At the Stillinger-Weber (force field) level, cubic CdSe (No. 216) ((111) in-plane biaxial strain of -1.5%) (remark: without LO-TO splitting) shows a maximum zone-center phonon frequency (no LO-TO splitting) of 265 cm⁻¹. Experiment gives unstrained CdSe (zincblende, F-43m) a zone-centre TO phonon of 169 cm⁻¹ (300 K). At the r²SCAN level, Al6Ni2PtRh3 (No. 99) ((001) in-plane biaxial strain of -0.75%) shows a cell length a of 2.931 Å, a length of lattice vector c of 18.03 Å, a ρ of 8.395 g/cm^3, a mean nearest-neighbour (NN) spacing of 2.539 Å, a shortest Pt nearest-neighbour distance of 2.650 Å and a maximum first-shell bond length around platinum of 3.178 Å. According to Stillinger-Weber (force field), Cd2SeTe (No. 160) (+3% (0001) biaxial strain, out-of-plane dimension fixed) has a min. optical phonon freq. at Γ (imag. as negative) of 61.48 cm⁻¹. At the GGA-PBE level, AlLiO2 (No. 156) shows a V/N of 10.3 Å³ per atom. As measured, AlLiO2 (P41212) has a volume of 10.52 Å³/atom (diffraction). According to GGA-PBE, TaPbS2 (P63/mmc) (-1.6% biaxial strain in the (0001) plane) has a V/N of 21.6 Å³ per atom. According to PET-OMat-S (machine-learned potential), NiAs-type FeO (uniaxial strain ε = +4.5% along [11-20]) (remark: doubtful: it relaxed to a cell whose proportions differ from the given one's by over 8%) has a V/N of 11.0 Å³ per atom. Measurements on unstrained FeO (R-3m) find a volume of 10.07 Å³/atom (8 K, diffraction). According to MS2, AlAuF4 (No. 65) has a computed energy gap of 0.63 eV. At the MACE-MPA-0 (machine-learned potential) level, CaCoO3 (Pm-3m) (at 8 GPa) shows a V/N of 10.3 Å³ per atom. At the DFT-LDA level, InGaAsSb (No. 160) (uniaxial strain ε = +4.5% along [0001]) (remark: without LO-TO splitting) shows a maximum zone-center phonon frequency (no LO-TO splitting) of 226 cm⁻¹. According to PBE+rVV10L, AlInPAs (No. 25) (external pressure of 1 GPa) has a computed energy gap of 0.96 eV. According to PET-MAD-S 1.6 (machine-learned potential), In2CS (No. 160) has a V/N of 20.9 Å³ per atom. At the GGA-PBE level, ZnMgO2 (No. 216) shows a V/N of 12.4 Å³ per atom. According to DFT-LDA, rhombohedral GeTe (external pressure of 6 GPa) has a V/N of 23.2 Å³ per atom. When GeTe (Fm-3m) at ambient pressure is measured, the volume is 26.81 Å³/atom (diffraction). At the GFN1-xTB (tight binding) level, SnSi4C3Ge2 (No. 160) (external pressure of 2 GPa) shows an electronic density of states near the Fermi level (within about 0.2 eV) of 0.114 states/eV per atom. According to HSE06@PBE, a 2D form of HgPbBr4 (at the lattice parameters of CdHgBr4) has a computed energy gap of 2.71 eV. At the WC level, Sn2CGe (R3m) shows an electronic density of states near the Fermi level (within about 0.2 eV) of 0.180 states/eV per atom and a mean Fermi speed of 4.464 10⁵ m/s. At the Stillinger-Weber (force field) level, Zn6Hg2S7Se (No. 156) shows a V/N of 21.5 Å³ per atom. At the GGA-PBEsol level, HfTi2CrN4 (No. 10) ((001) in-plane biaxial strain of +1.6%) shows a net magnetization of 0.19 Bohr magnetons per atom. According to PET-OMAD-S (machine-learned potential), Hg6TeS2Se3 (C2) has a Voigt–Reuss–Hill shear modulus of 13.21 GPa, a Hill-averaged Young's modulus of 36.42 GPa, a polycrystalline Poisson's ratio ν (Hill average) of 0.378, a speed of sound (longitudinal, polycrystalline) of 2.915 km/s, a v_t (polycrystal) of 1.291 km/s and a Θ_D (elastic) of 142.0 K. At the GGA-PBE level, Nb2TiZr3N6 (No. 6) shows a shortest N nearest-neighbour distance of 2.150 Å and a maximum first-shell bond length around nitrogen of 2.373 Å. At the GGA-PBE level, Zn2YLaCs2Te6 (No. 12) (under uniaxial strain of +2% in the [001] direction, other dimensions fixed) shows a computed energy gap of 1.53 eV. According to SevenNet-l3i5 (machine-learned potential), Sn4Cu4AgAu3 (No. 38) has a Voigt–Reuss–Hill shear modulus of 17.02 GPa, a Hill-averaged Young's modulus of 47.94 GPa, a polycrystalline Poisson's ratio ν (Hill average) of 0.408, a speed of sound (longitudinal, polycrystalline) of 3.228 km/s, a v_t (polycrystal) of 1.274 km/s and a Θ_D (elastic) of 161.5 K. At the SevenNet-0 (machine-learned potential) level, GeScSbSe2Te2 (No. 119) shows a V/N of 28.7 Å³ per atom. At the GGA-PBE level, BNbC2 (No. 160) (remark: without LO-TO splitting) shows a maximum zone-center phonon frequency (no LO-TO splitting) of 773 cm⁻¹.